Simulation summary

VMg5O6 (No. 12) was studied in r²SCAN+U, where its magnetic moment per atom equals 0.00 μB per atom.
Within HSE06 fit to orders, Monte Carlo, PdTlF6 (No. 14) (transition: Néel) is found to have a Néel point from a fit to magnetic orders with the HSE06 hybrid functional of 13 K.
The (100) face of NiCoSi (No. 62) was studied in DFT-r2SCAN, where its surface formation energy equals 2.12 J/m^2.
Within DFT-HSE06, BeCaSi2As4 (No. 82) is found to have a calculated min. direct gap of 1.56 eV.
In2Ru2O7 (Fd-3m) was studied in DFT-r2SCAN, where its volume per atom equals 11.3 Å³ per atom.
Within DFT-HSE06, InGeO3 (P-31m) is found to have a calculated min. direct gap of 3.03 eV and a calculated band gap including spin-orbit coupling of 2.74 eV.
Within PBEsol+DMFT at 600 K with a fixed double counting, paramagnetic, MnMg4B10 (No. 191) is found to have a calculated paramagnetic-phase band gap from dynamical mean-field theory of 0.0 eV, a highest DMFT-calculated instantaneous local moment along the quantization axis of 3.01 μB and a largest long-lived local moment along one axis in paramagnetic DMFT of 2.56 μB.
BaSiF6 (barium hexafluorosilicate) (No. 166) was studied in DFT-r2SCAN, where its dominant Raman peak position (shifts > 50 cm⁻¹) equals 666 cm^-1, its scattering efficiency S of the strongest band at Raman shifts above 50 cm⁻¹ equals 18.1 10⁻⁹ per cm and steradian, its total Raman scattering efficiency above 50 cm⁻¹ (excluding LO modes) equals 37.2 10⁻⁹ per cm and steradian, its fraction of the total integrated Raman intensity in the strongest peak equals 49 % and its maximum zone-center phonon frequency without the nonanalytic correction equals 715 cm^-1.
Within r²SCAN+DMFT at 600 K with a fixed double counting, paramagnetic, VTe (vanadium monotelluride) (No. 129) is found to have a calculated paramagnetic-phase band gap from dynamical mean-field theory of 0.0 eV, a highest DMFT-calculated instantaneous local moment along the quantization axis of 1.97 μB and a largest long-lived local moment along one axis in paramagnetic DMFT of 0.64 μB.
alpha-cristobalite silica (No. 92) was studied in r²SCAN0, where its volume per atom equals 14.4 Å³ per atom. When SiO2 (P41212) is measured, the volume is 14.35 Å³/atom (diffraction).
PtNa2Te2 (No. 36) was studied in the RPA on a reaction (on r²SCAN's orbitals), where its RPA energy released on O2 uptake equals 4.64 eV per molecule.
Within r²SCAN+rVV10, the (001) face of alacranite (As8S9) is found to have a surface formation energy of 0.19 J/m^2.
Within DFT-r2SCAN, ordered V3Ge0.5Si0.5 (No. 200) is found to have a G-modulus of 84 GPa and a tensile modulus of 222 GPa.
ordered ZnSe0.25S0.75 (No. 160) was studied in DFT-HSE06, where its calculated min. direct gap equals 2.72 eV.
Ba8As5H (No. 5) was studied in diffusion Monte Carlo on cohesion (with LDA's fixed nodes), where its diffusion Monte Carlo cohesive energy equals 3.55 eV atom⁻¹.
Co2CaSi2 (No. 139) was studied in DFT-r2SCAN, where its volume per atom equals 14.8 Å³ per atom.